the (11-20) LiBC surface (P63/mmc, No. 194) (8.2-Å-thick slab) was studied in revTPSS, where its ionization energy equals 4.5 eV.
the (10-10) layered LiMoO2 surface (R-3m, No. 166) (5.6-Å-thick slab) was studied in HSE06 hybrid DFT, where its theoretical band gap equals 0.0 eV.
Li2MnSnSe4 (I-4, No. 82) was studied in DFT (PBEsol), where its largest spin moment on one atom equals 4.134 μB.
PuRu2Si2 (I4/mmm, No. 139) was studied in DFT-LDA, where its net magnetic moment equals 1.0 μB/atom.
Br_S (site 3 of 6) in Sn2S3Te (P3m1, No. 156) (1 in every 18 substituted) was studied in r²SCAN+D3(BJ), where its lattice constant a equals 3.777 Å, its lattice constant c equals 24.92 Å, its mean distance from the doped site to its 3 nearest neighbours equals 2.905 Å and its change in volume per atom equals 1.987 %.
Rh12CoNi3 (P4/mmm, No. 123) was studied in rVV10 (remark: doubtful: it includes the strain energy of another functional's geometry), where its formation energy equals 0.1 eV/atom.
Within BEEF-vdW, the (311) CuSn2 surface (Fm-3m, No. 225) (9.6-Å-thick slab) (remark: doubtful: it includes the strain energy of another functional's geometry) is found to have a surface energy of 0.5 J/m2.
Measurements on SiO2 (phase not stated) find an electron affinity of 0.9 eV. the (0001) α-quartz SiO2 surface (5.5-Å-thick slab) was studied in r²SCAN+rVV10, where its electron affinity equals 4.4 eV.
Within BEEF-vdW, the (100) Ni4InSn6 surface (I-42m, No. 121) (10.1-Å-thick slab) is found to have a work function of 4.5 eV.
Within rVV10, Sc2O2ClBr (Pmm2, No. 25) (remark: doubtful) is found to have a hole mass (harmonic mean over directions) of 1.743 m_e.
Within r2SCAN meta-GGA, Hf2Ta5NbC8 (R3m, No. 160) is found to have a lattice constant a of 3.188 Å and a lattice constant c of 62.34 Å.
A neutral In vacancy in YInAl2N4 (I-4) (40-atom cell, from the pure elements) was studied in MACE-MPA-0 (machine-learned potential), where its formation energy equals 3.6 eV.
Within r2SCAN meta-GGA, the (101) AgBiF4 surface (P4/mmm, No. 123) (9.8-Å-thick slab) is found to have an electron affinity of 3.8 eV.
Within HSE06 hybrid DFT, ScGaAl (P-6m2, No. 187) is found to have a density of states within about 0.4 eV of the Fermi level of 0.294 states/eV per atom.
Zn4TeSe3 (R-3m, No. 166) was studied in sX-LDA, where its theoretical band gap equals 2.0 eV.
Within MS-PBEl, the (11-20) B5PAs3Sb surface (R3m, No. 160) (3.4-Å-thick slab) is found to have an electron affinity of 4.0 eV.
Cl_F in cubic KCuF3 (4.17% Cl-doped) was studied in PBEsol+DMFT, where its largest lasting moment of a d shell in the paramagnet equals 0.962 μB and its largest instantaneous moment of a d shell equals 0.983 μB.
Within DFT (PBEsol), the (100) ZrPS surface (P4/nmm, No. 129) (7.1-Å-thick slab) is found to have a surface energy of 1.2 J/m2.
KZrF5 (Immm, No. 71) was studied in optPBE-vdW, where its theoretical widest gap near the Fermi level equals 6.253 eV and its theoretical gap between filled and empty levels equals 6.253 eV.
TaV2SnS8 (P2/m, No. 10) was studied in rev-vdW-DF2, where its volume equals 19 Å³/atom.
A freestanding sheet of CuAsSe2 (Pnma, No. 62) (2-layer-thick film) was studied in DFT-LDA, where its theoretical band gap equals 0.0 eV.
Within DFT (PBEsol), HfZrSn (P4/nmm, No. 129) is found to have a density of states within about 0.2 eV of the Fermi level of 0.712 states/eV per atom.
V_Mg^{0} (site 1 of 2) in Mg2Zn2Se3Te (Cm, No. 8) (32-atom supercell, referenced to the pure elements) was studied in SevenNet-0+D3(BJ) (machine-learned potential), where its formation energy equals 3.2 eV.
Within DFT (PBEsol), Pd10ZnAg (C2/m) is found to have a bulk modulus of 189 GPa.
Within PET-OMat-S (machine-learned potential), NbMo (Fd-3m) is found to have a bulk modulus of 211 GPa.
As measured, Fe3Sn (P63/mmc) has an ordered moment of 2.27 μB (single crystal, for Fe, 2 K, SQUID saturation magnetisation per Fe). Within BEEF-vdW, D019 Fe3Sn is found to have a density of states within about 0.4 eV of the Fermi level of 0.681 states/eV per atom, a spin polarisation near the Fermi level of -22.63 % and a largest spin moment on one atom of 2.419 μB.
V_Nb^{0} in NbCr (Pm-3m, No. 221) (32 atoms per supercell) was studied in DFT (PBEsol), where its density of states within about 0.4 eV of the Fermi level equals 1.149 states/eV per atom.
Within WC, the (100) BaAg2In2 surface (P4/nmm, No. 129) (9.5-Å-thick slab) (remark: doubtful: the cells may differ in a second way, such as a distortion that only some of them made, so their differences needn't come from the stated change) is found to have a work function of 3.1 eV.
Zr_Ca in CaNbRh (P4/nmm, No. 129) (1 in every 8 substituted) was studied in DFT-LDA, where its density of states within about 0.4 eV of the Fermi level equals 0.804 states/eV per atom.
In4Sb4Se3S (Cm, No. 8) was studied in r²SCAN+rVV10 (remark: doubtful: it includes the strain energy of another functional's geometry), where its energy of mixing from InSbSe and InSbS in the Pm structure equals -0.419 meV/atom.
the (110) Fe3RhCo2 surface (P4/mmm, No. 123) (6.0-Å-thick slab) was studied in HSE06 hybrid DFT (remark: doubtful: it includes the strain energy of another functional's geometry), where its surface energy equals 2.5 J/m2.
HfPdCu (I4mm, No. 107) was studied in DFT (PBEsol), where its formation energy equals -0.5 eV/atom.